Relaxed structures from a DFT study of 2H-MoTe2 (P63/mmc) with I on 6.25% of the Te sites (1.6×10²¹ cm⁻³); bulk layered crystal, periodic array of neutral dopants, at the undoped r2SCAN+rVV10 lattice

They can include metastable forms, forms that only their symmetry keeps from distorting, and reference structures, such as a clean host or a free molecule. Many lattices were held, and may come from another functional.

A doped cell (Mo8Te15I), relaxed in r2SCAN+rVV10 on the undoped crystal's lattice:
{"group": "P3m1", "cell": {"a": 7.084, "c": 14.181}, "sites": [["I", "1a", 0, 0, 0.621], ["Mo", "1a", 0, 0, 0.25], ["Mo", "1c", "2/3", "1/3", 0.7503], ["Mo", "3d", 0.0003, 0.5001, 0.2502], ["Mo", "3d", 0.1713, 0.3427, 0.7497], ["Te", "1a", 0, 0, 0.8744], ["Te", "1c", "2/3", "1/3", 0.1235], ["Te", "1c", "2/3", "1/3", 0.3767], ["Te", "3d", 0.0008, 0.5004, 0.8776], ["Te", "3d", 0.1666, 0.3333, 0.3769], ["Te", "3d", 0.1667, 0.3333, 0.1233], ["Te", "3d", 0.5008, 0.0015, 0.6222]]}

A doped cell (Mo8Te15I), relaxed in r2SCAN+rVV10 on the undoped crystal's lattice:
{"group": "P3m1", "cell": {"a": 7.084, "c": 14.181}, "sites": [["I", "1a", 0, 0, 0.6082], ["Mo", "1a", 0, 0, 0.2489], ["Mo", "1c", "2/3", "1/3", 0.7511], ["Mo", "3d", 0.152, 0.304, 0.7501], ["Mo", "3d", 0.5009, 0.0017, 0.249], ["Te", "1a", 0, 0, 0.8884], ["Te", "1c", "2/3", "1/3", 0.1213], ["Te", "1c", "2/3", "1/3", 0.3765], ["Te", "3d", 0.0032, 0.5016, 0.6267], ["Te", "3d", 0.0071, 0.5036, 0.8734], ["Te", "3d", 0.1669, 0.3339, 0.1225], ["Te", "3d", 0.167, 0.334, 0.3752]]}
